At the HSE06@PBE level, CaZnSSe [R3m] shows a computed lowest direct bandgap of 2.617 eV. According to DFT-HSE06, rock-salt PbTe [Fm-3m] (+2.4% shear strain between [110] and [001]) has a computed lowest direct bandgap of 1.164 eV, a ΔE vs. the undeformed cell of 0.975 meV/atom and a τ_shear of 0.377 GPa. In experiments on unstrained PbTe (rocksalt, Fm-3m), the smallest direct gap is 0.32 eV (300 K). At the B1WC level, C10H8BrN3O2 [P21/m] shows a computed lowest direct bandgap of 3.449 eV. According to CAM-B3LYP, AgAuZnSiTe4 [I-4] has a computed lowest direct bandgap of 2.931 eV. At the DFT-HSE06 level, Ga4SbAs3 [Cm] shows a computed lowest direct bandgap of 0.516 eV. In experiments on GaAs0.75Sb0.25 (alloy, F-43m), the band gap is 1.08 eV (film, 300 K, photoemission). At the HLE17 level, CaSbO3 [R-3] shows a computed lowest direct bandgap of 2.352 eV. According to DFT-HSE06, TlRbLa2O4 [P-6m2] has a computed lowest direct bandgap of 3.098 eV. According to HSE06+D3, ZrPtS4 [P2/m] (+1% uniaxial strain along [001], other dimensions held) has a computed lowest direct bandgap of 1.857 eV, a ΔE vs. the undeformed cell of 0.529 meV/atom and a longitudinal stress in uniaxial tension (+) or compression (−) of 0.943 GPa. According to r²SCAN-L, RbB3S5 [P1] (on the lattice of KB3S5) has a computed lowest direct bandgap of 2.773 eV. According to GLLB-SC, Ba3SrZn3H14 [P31m] has a computed lowest direct bandgap of 3.386 eV. At the PBE0-1/3 level, Pb2STe [Pmc21] shows a computed lowest direct bandgap of 1.177 eV. According to DFT-PBEsol, Sr2ScIn3O8 [R-3m] (on the lattice of Sr2In3GaO8) has a computed lowest direct bandgap of 2.208 eV. At the HSE06+D3(BJ) level, HfTiSSe3 [Pm] shows a computed lowest direct bandgap of 0.745 eV. At the GW (G0W0@r²SCAN) level, cubic strontium titanate (-2.4% biaxial strain in the (111) plane) shows a computed lowest direct bandgap of 3.737 eV. When unstrained SrTiO3 (cubic perovskite, Pm-3m) is measured, the smallest direct gap is 3.75 eV (Γ-Γ). At the DFT-PBEsol level, Mg2Zn2Se3Te [C2] shows a computed lowest direct bandgap of 1.689 eV. According to HSE06+D3, PbH3F [Pnma] has a computed lowest direct bandgap of 5.726 eV and an orientationally averaged effective hole mass (harmonic average) of 1.655 m_0. According to vdW-DF, ScInTa2O8 [P2] has a computed lowest direct bandgap of 3.749 eV. At the r²SCAN+D3(BJ) level, SiCl3 [R-3] shows a computed lowest direct bandgap of 5.722 eV. According to DFT-HSE06, CsFeI3 [P63/mmc] (no spin) has a computed lowest direct bandgap of 3.276 eV. According to DD-r²SCANH, cubic perovskite silver tantalate has a computed lowest direct bandgap of 3.863 eV. According to DFT (LDA), Si2HCl5 [P21/c] (+3.6% uniaxial strain along [001], other dimensions held) has a computed lowest direct bandgap of 4.792 eV. According to DFT-HSE06, Cd3Zn3S2Se4 [Pm] (+0.8% biaxial strain in the (001) plane) has a computed lowest direct bandgap of 1.773 eV. According to revTPSS, an ultrathin sheet of AgAs2BiSe6 (on the lattice of AgP2BiSe6) has a computed lowest direct bandgap of 0.947 eV. At the DFT-HSE06 level, α-tin selenide [Pnma] (+2.25% shear strain between [100] and [001]) shows a computed lowest direct bandgap of 1.406 eV. In the lab, unstrained SnSe (orthorhombic (GeS-type, Pnma)) shows a smallest direct gap of 1.07 eV (single crystal, 20 K, photoreflectance).